{"formula": "tetragonal ZrSiSe", "sg": "P4/nmm", "xc": "r²SCAN", "V/N [Å³/atom]": 18.9, "experiment": "volume 18.30 Å³/atom (diffraction)"}
{"formula": "monoclinic Cu2ZrBr6", "sg": "Cm", "xc": "HSE", "computed smallest direct gap [eV]": 3.04}
{"formula": "rhombohedral Bi2ScAlO6", "sg": "R3", "xc": "r²SCAN", "maximum thickness-mode coupling k_t² for longitudinal bulk acoustic waves [%]": 38.4, "maximum longitudinal piezoelectric strain coefficient [pC/N]": 63.7, "e33,max [C/m2]": 5.50, "max. clamped-film piezoelectric constant e31,f [C/m2]": 4.79, "g33,max [mV m/N]": 90.8, "highest thin-film figure of merit for energy harvesting (e31,f²/ε) [GPa]": 29.9}
{"formula": "monoclinic CaIn2O4", "sg": "Cm", "xc": "r²SCAN", "CBM effective mass [m_0]": 0.27}
{"formula": "monoclinic Bi4SI2", "sg": "C2/m", "xc": "r2SCAN+D4, averaged at 300 K", "avg. mh* [m_0]": 0.20}
{"formula": "hexagonal LaMgGeH", "sg": "P-6m2", "xc": "HSE", "total magnetic moment per atom [Bohr magnetons per atom]": 0.00}
{"formula": "tetragonal RaRu2P2", "sg": "I4/mmm", "xc": "r²SCAN", "V/N [Å³/atom]": 20.7}
{"formula": "BaAg3Sb2", "sg": "P-3m1", "xc": "r²SCAN", "E_f [eV atom⁻¹]": -0.40}
{"formula": "hexagonal NbBe5", "sg": "P6/mmm", "xc": "GGA-PBE", "density [g/cm3]": 4.00, "energy relative to competing phases [meV/atom]": 15, "atomisation energy per atom [eV atom⁻¹]": 4.47, "D(EF) [per eV per atom]": 0.35}
{"formula": "rhombohedral RbZn4As3", "sg": "R-3m", "xc": "r2SCAN+rVV10", "computed EP at the smallest direct gap [eV]": 0.84, "computed blueshift of the optical absorption onset from the electronic band gap [eV]": 0.88}
{"formula": "rhombohedral PbHg2SeS2", "sg": "R3m", "xc": "HSE06+D3", "total magnetic moment per atom [Bohr magnetons per atom]": 0.00}
{"formula": "orthorhombic LiAuI2", "sg": "F222", "xc": "r2SCAN+rVV10", "total magnetic moment per atom [Bohr magnetons per atom]": 0.00}
{"formula": "hexagonal Ca2GaSiC6", "sg": "P-6m2", "xc": "r²SCAN", "bandwidth of hyperbolic dispersion [eV]": 0.00, "C*ab": 14, "L* value": 63, "red–green coordinate a*": 11, "color coordinate b*": -9, "lowest of the three principal plasma energies [eV]": 1.59}
{"formula": "Zr3Nb2Si3C", "sg": "P63/mcm", "xc": "PBEsol, at 300 K with vibrations", "atomic volume at room temperature with phonon contributions (PBEsol) [Å³/atom]": 15.81}
{"formula": "rhombohedral Ra3SnSeS3", "sg": "R3m", "xc": "r2SCAN+rVV10", "electron effective mass for density of states calculations [m_0]": 0.87, "smallest principal value of the conduction-band effective mass tensor [m_0]": 0.51, "maximum directional electron effective mass [m_0]": 0.74, "CB to CB+1 separation ΔE at the CBM k-point [eV]": 0.46, "valence-band DOS effective mass [m_0]": 0.54, "smallest principal effective mass of holes [m_0]": 0.49}
{"formula": "tetragonal RbTlH2S2", "sg": "I4/m", "xc": "HSE", "E_f [eV atom⁻¹]": -0.55}
{"formula": "hexagonal NaSrP", "sg": "P-62m", "xc": "DD-r2SCANH with spin-orbit coupling", "computed bandgap [eV]": 2.49}
{"formula": "monoclinic Li3PO2S2", "sg": "P21/c", "xc": "HSE", "computed bandgap [eV]": 4.88}
{"formula": "ThZrN2", "sg": "R-3m", "xc": "r2SCAN+rVV10", "density [g/cm3]": 10.25, "energy relative to competing phases [meV/atom]": 35, "atomisation energy per atom [eV atom⁻¹]": 7.36, "D(EF) [per eV per atom]": 0.30}
{"formula": "Ce3SnC", "sg": "Pm-3m", "xc": "r2SCAN+rVV10", "density [g/cm3]": 7.39, "energy relative to competing phases [meV/atom]": -77, "atomisation energy per atom [eV atom⁻¹]": 5.44, "D(EF) [per eV per atom]": 0.90}
{"formula": "triclinic KCO2(NO3)", "sg": "P1", "xc": "r²SCAN", "εs": 4.0}
{"formula": "orthorhombic Ag2HgGeSe4", "sg": "Pmn21", "xc": "HSE", "computed bandgap [eV]": 0.58}
{"formula": "cubic HoAg2Ga", "sg": "Fm-3m", "xc": "r²SCAN", "E_f [eV atom⁻¹]": -0.33}
{"formula": "tetragonal CsIr2As2", "sg": "I4/mmm", "xc": "GGA-PBEsol", "computed bandgap [eV]": 0.00}
{"formula": "trigonal Sc3Be8P8", "sg": "P-3m1", "xc": "r²SCAN", "energy relative to competing phases [meV/atom]": 5, "D(EF) [per eV per atom]": 0.23}
{"formula": "B1 NaI", "case": "temperature: 300", "xc": "r2SCAN+rVV10", "lattice contribution to the thermal conductivity at room temperature, maximized over direction (Boltzmann equation, r2SCAN functional) [W/m-K]": 2.15, "lowest principal lattice thermal conductivity at room temperature from the phonon Boltzmann equation with r2SCAN force constants [W/m-K]": 2.15, "ratio of κL in the most conductive direction to that in the least conductive at room temperature (Boltzmann transport, r²SCAN)": 1.00, "r2SCAN-BTE orientationally averaged lattice thermal conductivity at room temperature in the isotopically pure limit [W/m-K]": 2.15, "mean phonon Γ/ω at room temperature (r2SCAN BTE) [%]": 7.6, "off-diagonal share of the lattice thermal conductivity at room temperature from r2SCAN Boltzmann transport [%]": 3}
{"formula": "Mg6SbPN2", "sg": "P4/mmm", "xc": "r²SCAN", "energy relative to competing phases [meV/atom]": 15}
{"formula": "AgHgPS4", "sg": "Pc", "xc": "TASK", "computed bandgap [eV]": 2.36, "experiment": "band gap 2.63 eV (optical band gap)"}
{"formula": "orthorhombic MgTiN2", "sg": "Pmmn", "xc": "r²SCAN", "separation ΔE between the top valence band and the next lower band at the hole band edge [eV]": 0.12, "minimum energy separation to the next conduction band for states near the CBM [eV]": 1.83, "closest approach in energy of the top valence band to the next lower band around the VBM [eV]": 0.06, "mean effective mass m* of the heavier charge carrier [m_0]": 0.40}
{"formula": "rhombohedral KTa3S6", "sg": "R-3", "xc": "r2SCAN+rVV10", "computed bandgap [eV]": 0.00}
{"formula": "ErNbO4", "sg": "I41/a", "xc": "r²SCAN", "V/N [Å³/atom]": 12.0}
{"formula": "monoclinic Na2ThTi3O9", "sg": "P21/c", "xc": "r²SCAN", "E_f [eV atom⁻¹]": -3.24}